With rVV10, we obtain for C₁₂H₁₀CuN₁₂ (P-1) (-1.5% biaxial strain in the (001) plane) a volume of 10 Å³/atom. As measured, unstrained C12H10CuN12 (P-1) has a volume of 10.92 Å³/atom (293 K, diffraction).
With TM, we obtain for niobium metal (Im-3m) (+1.6% biaxial strain in the (110) plane) a volume of 18 Å³/atom. In experiments on unstrained Nb (Im-3m), the volume is 17.98 Å³/atom (diffraction).
Calculations on TiSnTaS₆ (P3m1) (-0.5% uniaxial strain along [11-20]) with rVV10 yield a volume of 21 Å³/atom.
Calculations on MgSnBi₂ (I-42d) (at 1.5 GPa) with DFT (PBEsol) yield a volume of 36 Å³/atom.
Calculations on WPt6Ti5 (Cmmm) with DFT (PBEsol) yield a volume of 15 Å³/atom.
Calculations on Sc₃Cu₂Cd (P4/mmm) with r²SCAN+SOC yield a volume of 19 Å³/atom.
Calculations on Ta₂Sn₃SSe₉ (P3m1) with rev-vdW-DF2 yield a volume of 24 Å³/atom.
With r2SCAN meta-GGA, we obtain for Al₃GaP₄S₁₂Se₄ (P1) (-0.5% biaxial strain in the (001) plane) a volume of 24 Å³/atom.
Calculations on TlCuSe (P6₃/mmc) with r²SCANh yield a volume of 24 Å³/atom.
With CHGNet 0.3.0 (machine-learned potential), we obtain for Ni₅Cu₃In₄ (P3m1) (at 4 GPa) a volume of 14 Å³/atom.
Calculations on PbGeAs2 (I-42d) with LAK (remark: doubtful: it relaxed to a cell whose proportions differ from the given one's by over 8%) yield a volume of 29 Å³/atom.
Calculations on InTlF6 (R-3) with DFT-LDA yield a volume of 13 Å³/atom.